Formula	Case	lab value	Functional	Remark	Result
GaS	sheet	-	LDA	without LO-TO splitting	highest-frequency Γ mode without LO–TO splitting 375 1/cm
rutile MgF2	at a pressure of 5 GPa	MgF2 (P42/mnm) at ambient pressure: volume = 10.88 Å³/atom (diffraction)	PBEsol+D3(BJ)	-	atomic volume 10.3 A^3/atom